DFT results

- Ge9Si in I-4: HSE06 hybrid DFT unit cell dimension a 8.941 angstrom, cell length c 5.654 angstrom, density ρ 5.010 g/cm3, mean NN distance 2.432 angstrom
- Bi3SbSeTe5 in R3m, 1 GPa: HSE06+D3 unit cell dimension a 4.280 angstrom, cell length c 60.27 angstrom, density ρ 7.637 g/cm3, mean NN distance 3.010 angstrom, minimum first-shell coordination distance d_min of Sb 2.980 angstrom, distance from Sb to its farthest first-shell neighbor 3.123 angstrom
- Ba2SnTe3 in C2/c, at 3 GPa: HSE06 hybrid DFT unit cell dimension a 14.95 angstrom, b 6.731 angstrom, cell length c 9.395 angstrom, density ρ 5.745 g/cm3, mean NN distance 3.188 angstrom, minimum first-shell coordination distance d_min of Sn 2.981 angstrom
- Zr3NbAl2C2 in P3m1, (0001) biaxial strain, ε = +2%: r2SCAN meta-GGA unit cell dimension a 3.323 angstrom, cell length c 14.22 angstrom, density ρ 5.427 g/cm3, mean NN distance 2.454 angstrom, minimum first-shell coordination distance d_min of C 2.238 angstrom, distance from C to its farthest first-shell neighbor 2.309 angstrom
- La4AuAg2Ga in R-3m: r2SCAN meta-GGA unit cell dimension a 5.354 angstrom, cell length c 26.33 angstrom, density ρ 7.910 g/cm3, mean NN distance 3.247 angstrom
- MgTeMoO6 in P21212, (001) biaxial strain, ε = +2%: r2SCAN+rVV10 unit cell dimension a 5.118 angstrom, b 5.353 angstrom, cell length c 8.700 angstrom, density ρ 4.791 g/cm3, mean NN distance 1.850 angstrom, minimum first-shell coordination distance d_min of Mo 1.712 angstrom; vs observed: MgTeMoO6 (P21212): a = 5.038, b = 5.269, c = 8.899 Å (on the paper's own axes)
- Sn3Br4I2 in P-3m1, (0001) biaxial strain, ε = -2%: r2SCAN+rVV10 unit cell dimension a 4.297 angstrom, cell length c 20.02 angstrom, density ρ 4.821 g/cm3, mean NN distance 3.029 angstrom, minimum first-shell coordination distance d_min of Br 2.985 angstrom, distance from Br to its farthest first-shell neighbor 2.994 angstrom
- Mg7CuO8 in P4/mmm: r2SCAN meta-GGA unit cell dimension a 4.211 angstrom, cell length c 8.382 angstrom, density ρ 4.040 g/cm3, mean NN distance 2.089 angstrom